Simulation summary

## MgCdHg2Te4 (P4mm)
DFT-PBEsol results
volume: 27.0 Å³/atom

## Al4CO4 (Cmc21), ε_[001] = +1.5%, uniaxial
DFT-PBEsol results
volume: 12.7 Å³/atom
measured: unstrained Al4CO4 (Cmc21): volume 12.46 Å³/atom (diffraction)

## C2Se2SnTi3 (P3m1), P = 2 GPa
N12 results
volume: 14.3 Å³/atom

## Cu (Im-3m)
AM05 results
volume: 11.3 Å³/atom
measured: Cu (Fm-3m): volume 11.81 Å³/atom (diffraction)

## NbPt3 (Pmmn)
DFT-PBEsol results
volume: 15.4 Å³/atom
measured: NbPt3 (P21/m): volume 15.35 Å³/atom (diffraction)

## HfPtS4 (P-3m1)
r2SCAN+rVV10 results
volume: 20.6 Å³/atom

## Pd8STe (P-4)
PET-OMAD-S (machine-learned potential) results
volume: 15.7 Å³/atom

## Ge2Ta3Zr (Fmm2)
DFT-PBEsol results
volume: 17.2 Å³/atom